DFT results

Crystal & Space group & observed & Theory & Bulk modulus B [GPa] \\
\hline
Al4La3Ge2 & C2/m, no. 12 & - & r²SCAN & 72 \\
Pt9PdCo2 & P4/mmm, no. 123 & - & r²SCAN & 245 \\
ZnSiO3 & Pbca & ZnSiO3 (ilmenite): bulk modulus 216 GPa (K' assumed 4, static compression XRD) & r²SCAN & 65 \\
IrMn5 & Amm2, no. 38 & - & r²SCAN & 111 \\
PbMgLi2 & Fm-3m, no. 225 & - & r²SCAN & 33 \\
PtPbTeO6 & P-31c, no. 163 & - & r²SCAN & 111 \\
iron diselenide (FeSe2) & Pa-3, no. 205 & FeSe2 (marcasite-type orthorhombic, Pnnm): bulk modulus 121.6 GPa (single crystal, 300 K, single-crystal X-ray microdiffraction in diamond anvil cell) & r²SCAN & 124 \\
Ga5Ti3 & Pmmm, no. 47 & - & r²SCAN & 118 \\
Fe2Cu2Sr3O5S2 & I4/mmm, no. 139 & - & r²SCAN & 105 \\
AgSeO4 & P-1, no. 2 & - & r²SCAN & 28 \\
In2Au3PdCa2 & P3m1, no. 156 & - & r²SCAN & 78 \\
Rh2Th & P6_3/mmc, no. 194 & - & r²SCAN & 156 \\